Crystal & Space group & Case & Theory & Remark & Result & observed \\
\hline
MoTiN$_{2}$ & - & film with its surfaces parallel to the (10$\bar{1}$0) planes, around 7 angstroms thick, outermost nitrogen swapped out for phosphorus & DFT (PBEsol) & - & DOS near E$_{F}$ (about ±0.2 eV) 0.650 states/eV per atom & - \\
TiGeSi & C2/c, monoclinic & (001) facet, film thickness 8.6 Å & DFT (PBEsol) & - & DOS near E$_{F}$ (about ±0.2 eV) 0.805 states/eV per atom & - \\
LaMnSi & P4/nmm & - & DFT (PBE) & - & DOS near E$_{F}$ (about ±0.2 eV) 0.671 states/eV per atom; near-E$_{F}$ spin polarization -62.31 %; maximum atom-resolved spin moment 1.923 Bohr magnetons & ordered moment 3.27 μB (powder, for Mn, 1.4 K, neutron diffraction) \\
WNb & Cmmm, orthorhombic & (010) facet, film thickness 6.8 Å & DFT (PBEsol) & doubtful & DOS near E$_{F}$ (about ±0.2 eV) 0.950 states/eV per atom & - \\
Co$_{6}$Fe & R$\bar{3}$m, rhombohedral & (11$\bar{2}$0) facet, film thickness 4.9 Å & DFT (PBEsol) & - & DOS near E$_{F}$ (about ±0.2 eV) 1.171 states/eV per atom; near-E$_{F}$ spin polarization -68.73 %; maximum atom-resolved spin moment 2.894 Bohr magnetons & - \\
millerite (NiS) & R3m & (11-20) surface, 4.7 Å film & DFT (PBE) & - & DOS near E$_{F}$ (about ±0.2 eV) 0.786 states/eV per atom & - \\
Au & - & film with its surfaces parallel to the (111) planes, around 12 angstroms thick, outermost gold swapped out for copper & DFT (PBEsol) & - & DOS near E$_{F}$ (about ±0.2 eV) 0.309 states/eV per atom & - \\
η2-CuAl & - & (100) facet, film thickness 10.9 Å & revPBE & - & DOS near E$_{F}$ (about ±0.2 eV) 0.308 states/eV per atom & - \\
Co$_{5}$Ge$_{2}$Si$_{3}$ & P4/mmm, tetragonal & - & r2SCAN meta-GGA & - & DOS near E$_{F}$ (about ±0.2 eV) 0.305 states/eV per atom; near-E$_{F}$ spin polarization -10.65 %; maximum atom-resolved spin moment 0.917 Bohr magnetons & - \\
SnSi$_{2}$CGe$_{2}$ & I$\bar{4}$m2, tetragonal & (100) facet, film thickness 7.3 Å & DFT (PBEsol) & doubtful & DOS near E$_{F}$ (about ±0.2 eV) 0.371 states/eV per atom & - \\
VTaC & P3m1, trigonal & - & PW91 & - & DOS near E$_{F}$ (about ±0.2 eV) 0.393 states/eV per atom; Fermi-surface average of v$_{F}$ 2.548 10⁵ m/s & - \\
TiNbRu2 & P4/mmm & (110) surface, 8.6 Å film & DFT (PBEsol) & doubtful & DOS near E$_{F}$ (about ±0.2 eV) 0.767 states/eV per atom & - \\
Co$_{2}$Pd & P6$_{3}$/mmc, hexagonal & - & DFT (PBE) & - & DOS near E$_{F}$ (about ±0.2 eV) 1.240 states/eV per atom; near-E$_{F}$ spin polarization -79.68 %; maximum atom-resolved spin moment 1.927 Bohr magnetons & - \\
AlRu & - & film with its surfaces parallel to the (110) planes, around 12 angstroms thick, outermost aluminum swapped out for titanium & r2SCAN meta-GGA & - & DOS near E$_{F}$ (about ±0.2 eV) 0.585 states/eV per atom & - \\
MoReNi4 & C2/m & (100) surface, 3.8 Å film & DFT (PBEsol) & - & DOS near E$_{F}$ (about ±0.2 eV) 2.171 states/eV per atom & - \\
Pb & - & film with its surfaces parallel to the (0001) planes, thickness: approx. 12 Å & DFT (PBE) & - & DOS near E$_{F}$ (about ±0.2 eV) 0.505 states/eV per atom & - \\
NiPS3 & C2/m & sheet, 1 layer & DFT-LDA & not the ground state; doubtful & DOS near E$_{F}$ (about ±0.2 eV) 0.551 states/eV per atom; near-E$_{F}$ spin polarization 2.20 % & - \\
B2 CoAl & Pm-3m & (110) surface, 10.0 Å film & revPBE & - & DOS near E$_{F}$ (about ±0.2 eV) 0.587 states/eV per atom & - \\
Re$_{2}$SiGe & P2$_{1}$, monoclinic & (100) facet, film thickness 14.5 Å & DFT (PBEsol) & - & DOS near E$_{F}$ (about ±0.2 eV) 0.667 states/eV per atom & - \\
L11 CuNi & R$\bar{3}$m, rhombohedral & - & DFT (PBEsol) & doubtful & DOS near E$_{F}$ (about ±0.2 eV) 0.839 states/eV per atom; near-E$_{F}$ spin polarization -23.67 %; maximum atom-resolved spin moment 0.183 Bohr magnetons & - \\
Al$_{2}$InN$_{2}$As & P3m1, trigonal & (11$\bar{2}$0) facet, film thickness 8.7 Å & DFT (PBEsol) & - & DOS near E$_{F}$ (about ±0.2 eV) 0.066 states/eV per atom & - \\
Ti2NbN3 & P-3m1 & (10-10) surface, 10.4 Å film & DFT (PBEsol) & - & DOS near E$_{F}$ (about ±0.2 eV) 0.444 states/eV per atom & - \\
NiFe & P-6m2 & (11-20) surface, 3.7 Å film & RPBE & - & DOS near E$_{F}$ (about ±0.2 eV) 1.235 states/eV per atom; near-E$_{F}$ spin polarization -76.30 %; maximum atom-resolved spin moment 3.120 Bohr magnetons & - \\
Ni$_{4}$Pd & C2/m, monoclinic & (100) facet, film thickness 7.2 Å & DFT (PBEsol) & - & DOS near E$_{F}$ (about ±0.2 eV) 1.747 states/eV per atom; near-E$_{F}$ spin polarization -79.42 %; maximum atom-resolved spin moment 0.768 Bohr magnetons & - \\
PdNiSi$_{2}$ & P2$_{1}$, monoclinic & (100) facet, film thickness 13.5 Å & r2SCAN meta-GGA & - & DOS near E$_{F}$ (about ±0.2 eV) 0.316 states/eV per atom & - \\
MnFeCoNi & Pmm2 & (110) surface, 4.0 Å film & DFT (PBEsol) & doubtful & DOS near E$_{F}$ (about ±0.2 eV) 1.070 states/eV per atom & - \\
FeCo$_{3}$ & Pm$\bar{3}$m, cubic & - & LDA (VWN) & - & DOS near E$_{F}$ (about ±0.2 eV) 1.298 states/eV per atom; Fermi-surface average of v$_{F}$ 2.639 10⁵ m/s; near-E$_{F}$ spin polarization -38.85 %; maximum atom-resolved spin moment 2.424 Bohr magnetons & - \\
AlCu$_{2}$Ag$_{2}$ & R3m, rhombohedral & (11$\bar{2}$0) facet, film thickness 5.6 Å & DFT (PBEsol) & doubtful & DOS near E$_{F}$ (about ±0.2 eV) 0.379 states/eV per atom & - \\
LaY & R3m & - & r2SCAN meta-GGA & - & DOS near E$_{F}$ (about ±0.2 eV) 1.454 states/eV per atom & - \\
Cr3Te & Fm-3m & (110) surface, 4.2 Å film & DFT-LDA & - & DOS near E$_{F}$ (about ±0.2 eV) 1.339 states/eV per atom; maximum atom-resolved spin moment 0.000 Bohr magnetons & - \\
Ti5Nb & Cm & (010) surface, 5.7 Å film & optB88-vdW & - & DOS near E$_{F}$ (about ±0.2 eV) 1.668 states/eV per atom & - \\
NbMnP & Pnma & (010) surface, 5.4 Å film & r2SCAN meta-GGA & - & DOS near E$_{F}$ (about ±0.2 eV) 0.719 states/eV per atom; near-E$_{F}$ spin polarization -4.60 %; maximum atom-resolved spin moment 3.427 Bohr magnetons & - \\